Simulation summary

We ran r²SCAN+rVV10 on boron monoselenide (BSe) in R-3m and found that its net magnetization is 0.0 μ_B/atom.
We ran r²SCANh on Be$_7$B$_{26}$ in P1 and found that its theoretical electronic band gap is 1.1 eV.
We ran r2SCAN meta-GGA on BeMn$_2$B$_5$ in Cm and found that its theoretical electronic band gap is 0.0 eV.
We ran r2SCAN meta-GGA on YTh2S4 in P4/mmm and found that its bulk modulus B is 99 GPa.
We ran AFQMC on the volume (against r²SCAN) on aluminum orthoborate (AlBO$_3$) in C2/m and found that its auxiliary-field quantum Monte Carlo correction to the volume is 0.1 %.
When sodium triniobate (NaNb$_3$O$_8$) in Pmmn is calculated with r2SCAN meta-GGA, the cell volume per atom is 14 Å³ per atom. When it is measured, the volume is 14.05 Å³/atom (diffraction).
We ran r2SCAN meta-GGA on Mg$_2$LiPS in P3m1 and found that its net magnetization is 0.0 μ_B/atom.
When ThMgN$_2$ in I4$_1$/amd (spin-unpolarized) is calculated with r2SCAN meta-GGA, the cell volume per atom is 16 Å³ per atom.